Simulation summary

UAsTe (P4/nmm, no. 129)
functional: GGA-PBEsol
V/N: 23.9 Å3/atom
experiment: volume 25.36 Å³/atom (diffraction)

PNbO4 (C2/c, no. 15)
functional: GGA-PBEsol
remark: without LO-TO splitting
top zone-centre optical mode: 986 cm-1

Sn2As2Te5 (P3m1, no. 156), 21% unlike-species pairs, P3m1 ordering
functional: r2SCAN+rVV10
V/N: 29.8 Å3/atom

monoclinic benzene (C6H6)
functional: HSE06+D3
calculated energy band gap: 5.40 eV

GeSi5 (P-3m1, no. 164), under uniaxial strain of -2% in the [0001] direction
functional: GGA-PBEsol
remark: doubtful: the gap is so narrow that the bands may be inverted
hole eff. mass (directional harmonic avg.): 0.204 m_0

ZnCuMo2O8 (P-1, no. 2), external pressure of 4 GPa
functional: GGA-PBEsol
V/N: 10.8 Å3/atom

HgSnSeTe (R3m, no. 160)
functional: HSE06 hybrid DFT
average DOS within approximately ±0.2 eV of the Fermi level: 0.336 states/eV per atom
average Fermi velocity: 7.294 10⁵ m/s

Mo2Ga2C (P63/mmc), +0.8% uniaxial strain along [0001]
functional: WC
average DOS within approximately ±0.2 eV of the Fermi level: 0.414 states/eV per atom

Ba2LaNbO6 (C2/m, no. 12), shear strain of +3% between the [010] and [100] directions
functional: r2SCAN meta-GGA
remark: doubtful
electron effective mass: 0.83 m_0

HfPt4Se7Te3 (P3m1), on the lattice of HfSn4Se7Te3
functional: HSE06 hybrid DFT
average DOS within approximately ±0.4 eV of the Fermi level: 0.185 states/eV per atom

MnGe2 (P4/mmm, no. 123), spins antiparallel between neighbouring (001) planes
functional: GGA-PBEsol
V/N: 14.4 Å3/atom

TiRuAs (P-62m, no. 189), at the lattice parameters of TiFeAs
functional: r2SCAN meta-GGA
average DOS within approximately ±0.2 eV of the Fermi level: 0.644 states/eV per atom

Sc2Nb2Fe2SiGe3 (Cm, no. 8), -0.75% (100) biaxial strain
functional: HSE06 hybrid DFT
average DOS within approximately ±0.2 eV of the Fermi level: 0.450 states/eV per atom
E(ε) − E(0): 1.642 meV/atom
mean in-plane stress σ∥ (positive = tensile): -2.234 GPa

CS2 (Pa-3, no. 205)
functional: r2SCAN+D3(BJ)
electron effective mass: 2.11 m_0

rhombohedral CdSnO3, +2.4% axial strain along [1-100] at fixed cross-section
functional: HSE06 hybrid DFT
electron effective mass: 0.21 m_0

MnCo2Al (Pm-3m, no. 221)
functional: WC
remark: doubtful: the average over energy may be far from the value at the Fermi level itself, and can even change the other way
average DOS within approximately ±0.4 eV of the Fermi level: 0.763 states/eV per atom